We ran HSE03 on WTe2 (space group P-6m2) (-1.5% biaxial strain in the (0001) plane, other dimensions held) and found that its theoretical bandgap energy is 1.18 eV. Measurements on WTe2 (1T' monolayer, Pmn21) find a band gap of 0.06 eV (monolayer, film, ARPES).
When Mn3FeHg2Al2 intermetallic (space group Fmmm, No. 69) is calculated with HSE06, the theoretical bandgap energy is 0.00 eV.
When SrBi2O6 (strontium bismuth oxide) (space group P-31m, No. 162) (ε_[11-20] = +3%, uniaxial) is calculated with DD-r2SCANH, the theoretical bandgap energy is 3.28 eV. Experimentally, unstrained SrBi2O6 (P-31m) has an optical gap of 1.93 eV (diffuse reflectance).
When BaSrMgGa2Sb4 (space group Cm) is calculated with mBEEF, the theoretical bandgap energy is 0.00 eV.